Simulation summary

At the r2SCAN+rVV10 level, the hafnium titanium oxide Hf3TiO8 (P-4m2, #115) (on the lattice of Hf3ZrO8) shows a hole effective mass (harmonic mean over directions) of 1.547 mₑ.
At the GGA-PBE level, CdF2 (P42/mnm) (+1.2% biaxial strain in the (001) plane) shows an average electron effective mass of 0.43 mₑ. When unstrained CdF2 (Fm-3m) is measured, the electron mass is 0.4 m_e.
At the GGA-PBEsol level, the zirconium iron bismuth telluride Zr2FeBiTe2 (P-4m2, #115) (-3% biaxial strain in the (001) plane) shows an electronic DOS in a window of about ±0.2 eV centered on the Fermi energy of 0.870 states/eV per atom, a spin polarisation near the Fermi level of -8.79 %, a largest local magnetic moment (spin contribution) of 2.339 μB, a total energy per atom referenced to zero strain of 21.21 meV atom⁻¹ and an avg. in-plane stress (+ = tension) of -5.404 GPa.
At the GGA-PBE level, the beryllium zinc telluride BeZn3Te4 (Cm, #8) (+3% uniaxial strain along [001], other dimensions held) shows an average distance from each atom to its closest neighbor of 2.581 Å, a shortest center-to-vertex distance in the Zn coordination polyhedron of 2.668 Å and a longest Zn–X distance (X = first-shell neighbor) of 2.726 Å.
At the GGA-PBE level, LuRh3Ni3P4 (P-6m2) shows a largest local magnetic moment (spin contribution) of 0.000 μB.
According to RPBE, the magnesium mercury selenide Mg2Hg3Se5 (Imm2, #44) has an E_f of -0.8 eV per atom.
At the PET-OMat-S (machine-learned potential) level, the hafnium tantalum nitride HfTaN2 (Amm2, #38) (+1% uniaxial strain along [001]) shows a cell volume per atom of 11 Å^3/atom.
At the MACE-MPA-0 (machine-learned potential) level, the copper iron selenide Cu2FeSe3 (P-6m2, #187) (remark: not the ground state) shows a cell volume per atom of 21 Å^3/atom.
According to GGA-PBE, the zirconium tungsten carbide ZrWC (P3m1, #156) has a cell volume per atom of 15 Å^3/atom.
According to GGA-PBEsol, the Pt-Pd-Ni compound PtPdNi2 (C2/m, #12) (+2% uniaxial strain along [100]) has a longest Pd–X distance (X = first-shell neighbor) of 2.657 Å and a strain averaged over the two transverse directions of -0.541 %.
At the rSCAN level, Re2SSe3 (P3m1, #156) (remark: doubtful: it includes the strain energy of another functional's geometry) shows an E_f of -0.2 eV per atom.
At the GGA-PBE level, argutite (GeO2) (+1.6% biaxial strain in the (001) plane) (remark: without LO-TO splitting) shows a highest phonon wavenumber at q = 0 (without LO–TO splitting) of 761 cm⁻¹. In the lab, unstrained GeO2 (rutile-type, P42/mnm) shows a highest zone-centre phonon of 873 cm⁻¹ (300 K, micro-Raman spectroscopy).
At the GGA-PBE level, HfGeO4 (P-421m, #113) shows an E_f of -2.5 eV per atom.
At the GGA-PBEsol level, CdTiN2 (R-3m) shows an E_f of -0.7 eV per atom.
At the Tersoff (force field) level, 2H-SiGe (remark: without LO-TO splitting) shows a highest phonon wavenumber at q = 0 (without LO–TO splitting) of 447 cm⁻¹. In experiments on Si0.5Ge0.5 (diamond-type random alloy, Fd-3m), the highest zone-centre phonon is 490 cm⁻¹ (film, 300 K, Raman scattering).
At the MACE-MPA-0 (machine-learned potential) level, Ti3C2Ge (P63/mmc, #194) (+1.5% biaxial strain in the (0001) plane) shows a cell volume per atom of 13 Å^3/atom.
At the GGA-PBEsol level, Mg2PI (R3m, #160) (remark: doubtful) shows a hole effective mass (harmonic mean over directions) of 0.427 mₑ.
According to GGA-PBEsol, BAlP2 (P-4m2, #115) has an elastic tensor component C33 of 238.0 GPa and an elastic tensor component C44 of 87.59 GPa.
At the SevenNet-l3i5 (machine-learned potential) level, In3PAs2 (P3m1, #156) (+3% biaxial strain in the (0001) plane) shows a cell volume per atom of 30 Å^3/atom.
At the r²SCAN level, GeSnN2 (R-3m, #166) shows an E_f of 0.6 eV per atom.
At the GGA-PBE level, the copper zinc sulfide CuZnS2 (P-4m2, #115) (+2% biaxial strain in the (110) plane) shows a cell volume per atom of 19 Å^3/atom.
According to GGA-PBEsol, Al2PAs (R3m, #160) (-0.5% biaxial strain in the (0001) plane) has a cell volume per atom of 21 Å^3/atom.
At the HSE06@PBE level, La3AlO6 (P3m1) shows a theoretical E_gap of 3.8 eV.
According to GGA-PBE, the barium zirconium ruthenium oxide Ba2ZrRuO6 (Fm-3m, #225) (at 1.5 GPa) has an electronic DOS in a window of about ±0.2 eV centered on the Fermi energy of 0.239 states/eV per atom, a spin polarisation near the Fermi level of -96.59 % and a largest local magnetic moment (spin contribution) of 1.442 μB.
At the GGA-PBEsol level, the ruthenium molybdenum silicide Ru2MoSi6 (I4/mmm, #139) shows a theoretical E_gap of 0.0 eV.
At the GGA-PBEsol level, the potassium silver gallium chloride K2AgGaCl6 (Fm-3m, #225) (-1.5% biaxial strain in the (111) plane) shows a theoretical minimum vertical band gap of 0.609 eV.
At the LDA level, NbTiSi4 (C2/m) shows an electronic DOS in a window of about ±0.4 eV centered on the Fermi energy of 0.391 states/eV per atom.
At the GGA-PBEsol level, the zinc thallium gallium oxide ZnTlGaO4 (R3m, #160) (+2.25% biaxial strain in the (10-10) plane, other dimensions held) shows a total energy per atom referenced to zero strain of 12.13 meV atom⁻¹ and an avg. in-plane stress (+ = tension) of 7.072 GPa.
According to PBE+D3(BJ), Bi2InSbTe6 (R3m) (+2.4% biaxial strain in the (0001) plane) has an out-of-plane strain ε⊥ for the (0001) orientation of -2.945 %.
At the r2SCAN0 level, LiMnPO4 (P-42c, #112) shows a theoretical E_gap of 5.6 eV.
At the GGA-PBEsol level, Ni6GaAl (P4/mmm) (+1% biaxial strain in the (001) plane) shows a net spin moment of 0.2 μB per atom.
According to GGA-PBE, the copper oxide CuO (P42/mmc, #131) has a lattice parameter a of 2.949 Å, a length of lattice vector c of 5.151 Å, a ρ_calc of 5.898 g/cm³, an average distance from each atom to its closest neighbor of 1.958 Å, a shortest center-to-vertex distance in the Cu coordination polyhedron of 1.958 Å and a longest Cu–X distance (X = first-shell neighbor) of 1.958 Å. Measurements on CuO (tenorite, C2/c) find a density of 6.4 g/cm³.